Calculated properties

crystal & space group & case & theory & remark & result & lab value \\
\hline
LiRh2Si2 & P4/mbm, tetragonal & point defect Sb(Si), 1 in every 12 substituted & DFT (LDA) & - & D(E) averaged from about 0.4 eV below to about 0.4 eV above E_F 0.294 states/eV per atom & - \\
ordered In0.5Al0.5P0.5Sb0.5 & R3m, rhombohedral & neutral point defect Va(Sb), 28-atom supercell, elemental reference states & DFT-PBE & doubtful: it includes the strain energy of another functional's geometry & E_form -0.3 eV & - \\
L10 NiFe & P4/mmm & (110) surface, 14.0 Å film & DFT (r2SCAN) & - & workfunction 4.6 eV & - \\
beta-FeB & Pnma, orthorhombic & (010) face, d_slab = 7.4 Å & DFT-PBE & - & magnetic moment per atom 0.6 Bohr magnetons per atom & - \\
β-K2CO3 & C2/c, monoclinic & point defect B(C), 12.5% B substitution & DFT (r2SCAN) & - & calculated largest spacing between adjacent energy levels near the Fermi level 4.224 eV; calculated HOMO-LUMO energy gap ΔE_HL 0.349 eV & - \\
PbS & P63mc, hexagonal & neutral point defect F(i), 36-atom simulation cell, Pb-rich chemical potentials & SevenNet-0 (machine-learned potential) & doubtful: it includes the strain energy of another functional's geometry & E_form -2.2 eV & - \\
ordered Na0.5Li0.5NbO3 & R3, rhombohedral & neutral point defect Va(Li), 40-atom supercell & DFT-PBEsol & - & total magnetic moment per cell 0.976 μ_B; maximum spin magnetic moment on a single atom 0.073 μ_B & - \\
Fe2Co3 & I4/mmm & neutral Co vacancy (14-fold site), 25-atom cell, Fe-rich & MACE-MPA-0 (machine-learned potential) & - & E_form 1.5 eV & - \\
SrPt2 & Fd-3m, cubic & neutral point defect Va(Pt), 24-atom simulation cell, Pt-rich chemical potentials & DFT (r2SCAN) & - & E_form 2.1 eV & - \\
ThReB4 & Cmmm, orthorhombic & - & optB86b-vdW & - & D(E) averaged from about 0.4 eV below to about 0.4 eV above E_F 0.270 states/eV per atom & - \\
NbSSe & P-3m1 & sheet, 1 layer & PBE+D3(BJ) & doubtful & workfunction 5.8 eV & - \\
β-ThCl4 & - & (110) face, d_slab = 17.9 Å & HSE03 & - & VBM depth below vacuum 9.0 eV & - \\
ZrScAgHg5 & Amm2, orthorhombic & - & DFT-PBEsol & - & formation energy -0.3 eV atom⁻¹ & - \\
ordered Ge0.5Si0.5C & P-6m2, hexagonal & point defect Ga(Ge), 1 in every 9 substituted & DFT (r2SCAN) & - & calculated largest spacing between adjacent energy levels near the Fermi level 1.612 eV; calculated HOMO-LUMO energy gap ΔE_HL 0.000 eV & - \\
L12 Pd3Pt & Pm-3m & - & DFT-PBEsol & - & bulk elastic modulus 227 GPa & - \\
GaAl3P2Sb2 & P-4m2 & neutral Al-on-Ga antisite, 32-atom cell, from the pure elements & PET-OMAD-S (machine-learned potential) & - & E_form 0.0 eV & - \\
TiSn3S7Se & Cm, monoclinic & - & hybrid DFT (HSE06) & - & calculated VBM–CBM gap 1.2 eV & - \\
CuNi3 & Pm-3m, cubic & (111) face, d_slab = 4.0 Å & DFT-PBEsol & - & surface formation energy 2.1 J m⁻² & - \\
ZrO2 & P42/nmc & (100) surface, 3.6 Å film & SevenNet-l3i5 (machine-learned potential) & - & surface formation energy 0.8 J m⁻² & ZrO2 (tetragonal, P42/nmc): mean surface energy = 0.9 J/m² (powder, nanostructure, surface enthalpy, nanocrystalline, area from XRD crystallite size, oxide melt solution calorimetry) \\
TiNbC2 & R-3m, rhombohedral & (10-10) face, d_slab = 4.5 Å & DFT (r2SCAN) & - & D(E) averaged from about 0.2 eV below to about 0.2 eV above E_F 0.651 states/eV per atom & - \\
Sc2AlN3 & Immm, orthorhombic & (001) face, d_slab = 18.3 Å & LAK & doubtful: it includes the strain energy of another functional's geometry & surface formation energy 2.8 J m⁻² & - \\
M'-type YTaO4 & - & (010) face, d_slab = 10.8 Å & HSE06@PBE & - & calculated smallest direct gap 6.176 eV & bulk YTaO4 (C2/c): band gap = 5.0 eV (transmittance) \\
CuO & P42/mmc, tetragonal & (101) face, d_slab = 5.0 Å & BLYP & - & surface formation energy 0.5 J m⁻² & - \\
GdH3O3 & P63/m, hexagonal & neutral point defect Va(O), 28-atom supercell & hybrid DFT (HSE06) & - & calculated largest spacing between adjacent energy levels near the Fermi level 4.911 eV; calculated HOMO-LUMO energy gap ΔE_HL 4.911 eV; total magnetic moment per cell 28 μ_B; maximum spin magnetic moment on a single atom 6.854 μ_B & - \\